Within DFT-r2SCAN, Er₇Os₄Ag₃ (P4/mmm, #123) is found to have a bulk modulus of 99 GPa. the (0001) KZr₂NiIr₃PdAl₂SbAs surface (R3m, #160) (no spin) was studied in DFT-r2SCAN, where its surface energy equals 0.45 J/m². InMo₃O₆ (P-1, #2) was studied in DFT-r2SCAN, where its bulk modulus equals 70 GPa. herzenbergite (SnS) was studied in DFT-r2SCAN, where its shear modulus equals 18 GPa and its Young's modulus equals 44 GPa. When SnS (Pnma) is measured, the shear modulus is 23.11 GPa (polycrystal, 97% dense, ultrasonic speeds) and the Young's modulus is 39.6 GPa (ultrasonic pulse echo). Mg₇MoSn₈Sb₁₆ (P-4, #81) was studied in r2SCAN+rVV10, where its volume equals 34.0 Å³ per atom. NaSc9N9 (P4/mmm) was studied in DFT-r2SCAN (remark: the magnetic order is undecided), where its magnetic moment equals 0.04 μB per atom. LaRhO₃ (Pnma, #62) was studied in DFT-PBEsol, where its formation energy equals -2.20 eV per atom. AgTa₄S₈ (P3m1, #156) was studied in DFT-r2SCAN (remark: the magnetic order is undecided), where its magnetic moment equals 0.00 μB per atom. Fe2Pd2PtAl (P2/m) was studied in DFT-r2SCAN, where its density equals 10.88 g/cm³, its energy above competing phases equals 87 meV/atom, its cohesive energy equals 4.92 eV/atom and its states at Fermi level equals 0.41 per eV per atom. Within DFT-r2SCAN, Sr2PdO3 (Immm) is found to have a density of 6.05 g/cm³, an energy above competing phases of -39 meV/atom and a cohesive energy of 4.98 eV/atom. Experimentally, it has a density of 6.06 g/cm³ (X-ray density, X-ray powder diffraction). Within the study of adsorption in HSE06 (starting from r2SCAN+rVV10's structures), the (010) CuBeGaSeS₂ surface (Cc, #9) (slab: large) is found to have an adsorption energy of CO by HSE06 of -0.55 eV. the (001) CHS₃ surface (P2₁, #4) was studied in r2SCAN+rVV10, where its semilocal ionisation energy equals 4.81 eV and its semilocal electron affinity equals 3.63 eV. Within DFT-r2SCAN, CuSiAsTe (Pmn2₁, #31) is found to have a volume of 23.1 Å³ per atom. Within r2SCAN+rVV10, Cs3Ir2Ge2 (I4/mmm) is found to have a largest atomic moment of 0.08 μB, a magnetisation of 0.00 T, a size of the spin polarisation at Fermi level of 15 % and a lead of parallel spins over the best other order of 37.2 meV per magnetic atom. Within r2SCAN+rVV10, the (001) surface of VO2Cl (P4/n) is found to have a surface energy of 0.21 J/m². TiV₂O₇ (C2/c, #15) was studied in r2SCAN+U+rVV10, where its bulk modulus equals 158 GPa.